Crystal	Symmetry	System	Method	Remark	Result	experiment
YCI	-	2D slab, +2.25% uniaxial strain along a shortest lattice vector	GGA-PBEsol	-	a-axis length 3.922 angstrom; lattice parameter b 7.145 angstrom; average nearest-neighbor distance ⟨dNN⟩ 2.240 angstrom; thickness t measured between outermost atomic centres 6.865 angstrom; shortest center-to-vertex distance in the C coordination polyhedron 1.325 angstrom; largest C–ligand distance in the first coordination shell 1.325 angstrom	-
monoclinic aluminium niobate	-	+4.5% biaxial strain in the (100) plane	GGA-PBE	-	a-axis length 11.91 angstrom; lattice parameter b 3.966 angstrom; unit cell dimension c 6.836 angstrom; ρ_calc 3.992 g/cm^3; average nearest-neighbor distance ⟨dNN⟩ 1.879 angstrom; shortest center-to-vertex distance in the Al coordination polyhedron 1.854 angstrom	AlNbO4 (C2/m): a = 12.156, b = 3.735, c = 6.489 Å (X-ray powder diffraction, on the paper's own axes)
VInN2Cl2	Cm	-	PBE+D3(BJ)	-	a-axis length 17.04 angstrom; lattice parameter b 3.322 angstrom; unit cell dimension c 3.976 angstrom; ρ_calc 3.905 g/cm^3; average nearest-neighbor distance ⟨dNN⟩ 2.066 angstrom; lattice angle β of the conventional cell 90.47 degrees	-
ordered Si0.5Sn0.5	P6_3mc	at 2 GPa	r²SCAN	-	a-axis length 4.195 angstrom; unit cell dimension c 6.926 angstrom; ρ_calc 4.620 g/cm^3; average nearest-neighbor distance ⟨dNN⟩ 2.575 angstrom	-
cobalt diiodide	P-3m1	at 2 GPa	rev-vdW-DF2	-	a-axis length 3.818 angstrom; unit cell dimension c 5.956 angstrom; ρ_calc 6.908 g/cm^3; average nearest-neighbor distance ⟨dNN⟩ 2.631 angstrom; shortest center-to-vertex distance in the Co coordination polyhedron 2.631 angstrom; largest Co–ligand distance in the first coordination shell 2.631 angstrom	CoI2 (CdI2 type, P-3m1) at ambient pressure: a = 3.96, c = 6.65 Å; CoI2 (hexagonal, P-3m1) at ambient pressure: density 5.6 g/cm³ (298 K)
iron nickel oxide FeNi2O4	Fd-3m	-	GGA-PBE	doubtful	a-axis length 8.107 angstrom; ρ_calc 5.915 g/cm^3; average nearest-neighbor distance ⟨dNN⟩ 1.859 angstrom; shortest center-to-vertex distance in the O coordination polyhedron 1.803 angstrom; largest O–ligand distance in the first coordination shell 2.000 angstrom	-
tantalum vanadium oxide Ta3VO10	Pm	-	GGA-PBEsol	-	a-axis length 3.879 angstrom; lattice parameter b 3.790 angstrom; unit cell dimension c 12.72 angstrom; ρ_calc 6.696 g/cm^3; average nearest-neighbor distance ⟨dNN⟩ 1.859 angstrom; lattice angle β of the conventional cell 90.23 degrees	-
V-Rh-Pd compound V2Rh3Pd3	P6_3/mmc	-	GGA-PBE	-	a-axis length 5.442 angstrom; unit cell dimension c 8.853 angstrom	-